## 3R-MoSe2, nanosheet, 3 layers
PBE+D3(BJ) results
remark: doubtful
EA: 3.94 eV

## Hg3Se2Te (Imm2, no. 44), (010) slab, 13.6 Å film
PBE+D3(BJ) results
EA: 4.89 eV

## Y2Te2S, neutral S_Te center in a sheet, 35-atom cell
rSCAN results
EA: 5.05 eV

## Al4PAs2Sb (P3m1, no. 156), (11-20) slab, 10.2 Å film
DFT (PBE) results
EA: 3.91 eV

## Hg2Mg3S4Se (R3m, no. 160), (11-20) slab, 4.1 Å film
DFT (PBEsol) results
EA: 3.76 eV

## Pb2SnSe3 (P-3m1, no. 164), (11-20) slab, 8.6 Å film
hybrid DFT (HSE06) results
EA: 3.39 eV

## Tl2O (R-3m), sheet, 4 layers
r²SCAN+rVV10 results
EA: 3.96 eV

## ZnO, (10-10) slab, 11.2 Å film
LDA+U results
EA: 5.19 eV
lab value: electron affinity = 4.6 eV ((10-10) face)

## rutile TiO2 (P42/mnm, no. 136), (100) slab, 6.9 Å film
DFT (PBEsol) results
EA: 5.65 eV
lab value: TiO2 (rutile, P42/mnm): electron affinity = 4 eV (single crystal, vacuum-reduced n-type, derived using Au work function 4.9 eV, Au Schottky barrier height)

## InGa2Al2Sb5 (R3m, no. 160), (11-20) slab, 6.6 Å film
DFT (r2SCAN) results
EA: 4.64 eV

## rock-salt BaS (Fm-3m, no. 225), (110) slab, 11.4 Å film
DFT (PBEsol) results
EA: 2.20 eV
lab value: BaS (cubic, Fm-3m): electron affinity = 0.84 eV (800 K)

## ordered Hf0.5Zr0.5S2 (I-4m2, no. 119), (100) slab, 5.1 Å film
SCAN results
EA: 4.92 eV

## In8Se4TeS3, nanosheet
DFT (PBE) results
EA: 4.46 eV

## Sb2SeTe2 (R3m, no. 160), nanosheet, 3 layers
PBE0@PBE results
remark: doubtful
EA: 3.82 eV

## La4Y2O9 (C2/m, no. 12), (100) slab, 13.5 Å film
DFT-LDA results
EA: 2.47 eV

## TiGeO4 (Cmmm, no. 65), (010) slab, 9.8 Å film
DFT (PBEsol) results
EA: 6.95 eV

## ordered MoS1.5Se0.5 (P21/m, no. 11), nanosheet, 1 layer
optB88-vdW results
remark: doubtful
EA: 4.50 eV

## CdZnSeTe (P3m1, no. 156), (11-20) slab, 8.7 Å film
DFT (PBE) results
EA: 3.98 eV

## In2Ga3P2As3 (Imm2, no. 44), (010) slab, 6.1 Å film
LAK results
EA: 4.80 eV

## ordered Mg0.5Cd0.5I2, neutral Mg_Cd center in a sheet, 36-atom cell
DFT (PBEsol) results
EA: 3.91 eV

## BaLa2Cl8 (C2/m, no. 12), (100) slab, 4.2 Å film
DFT (PBEsol) results
EA: 3.45 eV

## Ga6Te3Se2S, nanosheet
PBE+D3(BJ) results
remark: doubtful
EA: 4.16 eV

## SnO2 (P3121, no. 152), (0001) slab, 12.8 Å film
DFT (PBE) results
EA: 5.90 eV
lab value: SnO2 (rutile, P42/mnm): electron affinity = 4.5 eV (approximate, from conduction band minimum versus vacuum)

## NaNO2 (Imm2, no. 44), (110) slab, 12.1 Å film
revTPSS results
EA: 3.02 eV

## BN (F-43m, no. 216), (110) slab, 5.1 Å film
DFT (PBE) results
EA: 3.88 eV
lab value: BN (cubic, F-43m): electron affinity = -0.3 eV

## rock-salt PbSe (Fm-3m), (110) surface, 11.0 Å film
hybrid DFT (HSE06) results
EA: 4.21 eV
lab value: PbSe (Fm-3m): electron affinity = 4.2 eV

## monoclinic ZrO2, (001) slab, 10.4 Å film
DFT (PBEsol) results
EA: 3.53 eV
lab value: ZrO2 (phase not stated): electron affinity = 2.07 eV

## monoclinic NaOH, (010) slab, 6.8 Å film
SCAN results
EA: 1.17 eV

## InAs, (110) film, about 13 Å thick, with P for the outermost As
DFT (PBE) results
EA: 4.49 eV

## Li2AgP (P63/mmc, no. 194), (0001) slab, 3.8 Å film
DFT (r2SCAN) results
EA: 1.61 eV

## o-HfO2 (Pca21, no. 29), (100) slab, 7.8 Å film
vdW-DF-cx results
EA: 3.04 eV
lab value: HfO2 (phase not stated): electron affinity = 2.7 eV

## Ga3PAs2 (I-4m2), (100) surface, 5.9 Å film
HSE06@PBE results
EA: 4.66 eV